Simulation summary

N2Sr2Zn (I4/mmm) by r²SCAN → volume 19.1 Å³/atom; vs measured: volume = 19.24 Å³/atom (diffraction)
Si3Sn (P-4m2), -0.75% biaxial strain in the (001) plane by optB88-vdW → volume 24.3 Å³/atom
hexagonal close-packed lithium, -1.5% uniaxial strain along [0001] by MEAM (force field) → volume 21.1 Å³/atom; vs measured: unstrained Li (P63/mmc): volume = 21.34 Å³/atom (78 K, diffraction)
fcc Ca (Fm-3m), at 2 GPa by PBEsol → volume 36.8 Å³/atom; vs measured: Ca (Fm-3m) at ambient pressure: volume = 43.34 Å³/atom (diffraction)
RuAl (ruthenium aluminide) (P3m1) by PBEsol → volume 14.1 Å³/atom; vs measured: RuAl (Pm-3m): volume = 13.39 Å³/atom (diffraction)
antifluorite Mg2Sn (Fm-3m), at 1.5 GPa by PBEsol → volume 24.7 Å³/atom; vs measured: Mg2Sn (Fm-3m) at ambient pressure: volume = 25.80 Å³/atom (diffraction)
GaAlAs2 (P3m1), at 8 GPa by PBEsol → volume 21.0 Å³/atom
vacancy-ordered double perovskite cesium hexachlorostannate (Fm-3m), +1% biaxial strain in the (001) plane by AM05 → volume 34.2 Å³/atom; vs measured: unstrained Cs2SnCl6 (Fm-3m): volume = 30.97 Å³/atom (diffraction)
Cu2IrRh (P3m1) by r²SCAN → volume 13.0 Å³/atom
graphite (carbon) (P6_3/mmc) by rev-vdW-DF2 → volume 8.7 Å³/atom; vs measured: volume = 8.82 Å³/atom (diffraction)
A15 trivanadium silicide (Pm-3n) by PBE+rVV10L → volume 12.9 Å³/atom; vs measured: volume = 13.15 Å³/atom (diffraction)
RuSiW (F-43m) by rev-vdW-DF2 → volume 16.4 Å³/atom
AsBIn2P2 (I-4m2) by PBEsol → volume 20.8 Å³/atom
zinc blende boron arsenide, +1.6% uniaxial strain along [001] by GFN1-xTB (tight binding) → volume 13.2 Å³/atom; vs measured: unstrained BAs (F-43m): volume = 13.63 Å³/atom (diffraction)
Mo2PtW (P4/mmm) by PBEsol → volume 15.2 Å³/atom
zinc-blende CdTe (F-43m), +1% biaxial strain in the (001) plane by PET-OMAD-S (machine-learned potential) → volume 34.5 Å³/atom; vs measured: unstrained CdTe (F-43m): volume = 34.01 Å³/atom (diffraction)
perovskite cesium cadmium fluoride by WC → volume 17.4 Å³/atom
gamma-MoC (P-6m2) by PBE → volume 10.4 Å³/atom
delafossite CoO2Pt, +4.5% biaxial strain in the (0001) plane by r²SCAN → volume 11.0 Å³/atom
AsB2N (P-4m2) by optB86b-vdW → volume 9.6 Å³/atom
Ga3Ni2 (P-3m1) by LDA → volume 13.1 Å³/atom; vs measured: volume = 13.89 Å³/atom (diffraction)
hexagonal diamond silicon, +1.6% uniaxial strain along [11-20] by rSCAN → volume 20.3 Å³/atom; vs measured: unstrained Si (Fd-3m): volume = 20.02 Å³/atom (298 K, diffraction)
PbNb2O6 (lead metaniobate) (P-31m) by PET-MAD-S 1.6 (machine-learned potential) → volume 14.6 Å³/atom; vs measured: PbNb2O6 (R3m): volume = 13.62 Å³/atom (diffraction)
Ag3Cl4K (Pm-3m) by PBEsol → volume 22.1 Å³/atom
AgInTe2 (silver indium telluride) (I-42d) by LDA → volume 31.6 Å³/atom; vs measured: volume = 33.02 Å³/atom (diffraction)
Mo (Im-3m) by PET-OMAD-S (machine-learned potential) → volume 15.3 Å³/atom; vs measured: volume = 15.59 Å³/atom (diffraction)
AlScIn2N4 (R3m) by PET-OMat-S+D3(BJ) (machine-learned potential) → volume 11.2 Å³/atom
AlB2-type magnesium diboride, -0.8% uniaxial strain along [0001] by PBE → volume 9.5 Å³/atom; vs measured: unstrained MgB2 (P6/mmm): volume = 9.68 Å³/atom (diffraction)
Ba (barium) (Im-3m), at 1.5 GPa by r²SCAN → volume 56.4 Å³/atom; vs measured: Ba (Im-3m) at ambient pressure: volume = 62.50 Å³/atom (5 K, diffraction)
Al (aluminum) by PBEsol → volume 16.2 Å³/atom; vs measured: volume = 16.60 Å³/atom (diffraction)
cubic potassium tantalate, -2.4% biaxial strain in the (001) plane by PET-OMAD-S (machine-learned potential) → volume 12.2 Å³/atom; vs measured: unstrained KTaO3 (Pm-3m): volume = 12.69 Å³/atom (298 K, diffraction)
cubic titanium hydride by r²SCAN → volume 7.1 Å³/atom; vs measured: volume = 7.42 Å³/atom (diffraction)